Computed values

* rhombohedral ordered Ge0.4Si0.6 (R3m), +3% biaxial strain in the (0001) plane, other dimensions held: LDA computed band gap 0.28 eV
* perovskite CsCdF3: GGA-PBEsol (remark: doubtful) hole mass (harmonic mean over directions) 1.014 m_e
* spinel MgV2O4: HSE (remark: not the ground state) net magnetic moment 0.57 μB/atom
* trigonal Pd3P2S8 (P-3m1), -1.5% uniaxial strain along [1-100]: HSE06@PBE computed band gap 2.51 eV; vs expt.: Pd3P2S8 (P-3m1): optical gap 2.0 eV (roughly, at 300 K, from a Tauc plot of transmittance, on an exfoliated single crystal)
* hexagonal Au4InBi (P-6m2): SCAN density of states within about 0.2 eV of the Fermi level 0.384 states/eV per atom
* trigonal VSnS4 (P3m1): LDA largest spin moment on one atom 1.115 μB
* monoclinic Ir3NiGe2Si2 (Pm): GGA-PBEsol density 12.15 g/cm³, mean distance to the nearest neighbour 2.390 Å, lattice constant a 5.445 Å, lattice constant b 3.419 Å, lattice constant c 6.140 Å, β of the conventional cell 90.03 °
* CSi3 (P3m1): GGA-PBEsol (remark: without LO-TO splitting) highest zone-center phonon frequency 704 cm-1
* orthorhombic Pt2Ge (Pnma): LDA formation energy -0.33 eV/atom
* B2 NiTi (Pm-3m): SCAN (remark: doubtful: it includes the strain energy of another functional's geometry) formation energy -0.40 eV/atom; vs expt.: formation enthalpy -68 kJ/mol (B2)
* trigonal PbAlGeH (P3m1), -1.5% uniaxial strain along [0001]: LDA (VWN) (remark: doubtful) density of states within about 0.2 eV of the Fermi level 0.116 states/eV per atom
* monoclinic Hf2Ti3VN6 (Cm): r²SCAN computed band gap 0.00 eV
* rhombohedral CuZn4O5 (R3m): MACE-MPA-0 (machine-learned potential) elastic constant C44 26.08 GPa
* cubic MgCr2Te4 (Fd-3m), at 5 GPa: r2SCAN+rVV10 Poisson's ratio (Hill average) 0.381, longitudinal speed of sound in a polycrystal 4.168 km/s, transverse speed of sound in a polycrystal 1.828 km/s, elastic Debye temperature 208.4 K
* trigonal CaH12O6I2 (P321): AM05 mean electron effective mass 0.38 m_e
* Ru2IrNi (P3m1): MS2 computed band gap 0.00 eV